Simulation summary

| formula | symmetry | case | method | result | observed |
|---|---|---|---|---|---|
| Ho3Ni6Si2 | Im-3m | - | DFT-PBE | unit-cell edge length a 8.733 Å | - |
| TaAlB4 | Pmmm | - | MACE-MPA-0 (machine-learned potential) | formation enthalpy -0.3 eV per atom | - |
| Ti2InC | P63/mmc | +1.5% uniaxial strain along [11-20] | PET-MAD-S 1.6 (machine-learned potential) | strain energy E_s 2.345 meV per atom; σ (uniaxial, tension positive) 3.379 GPa | - |
| NbW2Mo | P4mm | - | DFT-PBEsol | density of electronic states g(E) within roughly 0.2 eV on either side of the Fermi level 0.449 states/eV per atom; Fermi velocity averaged over the Fermi surface 7.423 10⁵ m/s; Voigt–Reuss–Hill shear modulus 122.6 GPa; aggregate Young's modulus Y (VRH) 320.4 GPa; single-crystal elastic constant C11 476.3 GPa; single-crystal elastic constant C12 177.9 GPa | - |
| Si4GeSn3 | Cm | +2% axial strain in the [100] direction | PET-MAD-S 1.6 (machine-learned potential) | atomic volume 26 Å³ per atom | - |
| TaCo2Al | P4/mmm | - | PW91 | formation enthalpy -0.4 eV per atom | - |
| Ga4As3P | P-43m | - | GFN1-xTB (tight binding) | empirical-model Hv 4.893 GPa; isotropic aggregate V_P 4.699 km s⁻¹; transverse acoustic velocity v_T in polycrystalline form 2.625 km s⁻¹; Debye temperature (elastic) 303.3 K | - |
| Al2PAs | P3m1 | - | PET-OMat-S (machine-learned potential) | single-crystal elastic constant C44 35.79 GPa; ν_H 0.259; empirical-model Hv 6.412 GPa; isotropic aggregate V_P 6.607 km s⁻¹; transverse acoustic velocity v_T in polycrystalline form 3.765 km s⁻¹; Debye temperature (elastic) 443.6 K | - |
| ZnGeO2 | C2/m | at a pressure of 3 GPa | rev-vdW-DF2 | unit-cell edge length a 4.386 Å; b 4.245 Å; c lattice constant 9.955 Å; mass density 6.096 g/cc; nearest-neighbor distance averaged over all atoms 2.038 Å; minimum distance from Zn to its nearest neighbors 2.100 Å | - |
| Mn | I4/mmm | at 6 GPa | DFT-PBEsol | atomic volume 10 Å³ per atom | Mn (I-43m) at ambient pressure: volume = 12.20 Å³/atom (diffraction) |
| HfGeSi4N8 | I-4 | - | DFT-PBE | CBM effective mass 0.56 m_0 | - |
| Cd4MnSe5 | R3m | - | DFT-PBEsol | atomic volume 27 Å³ per atom | - |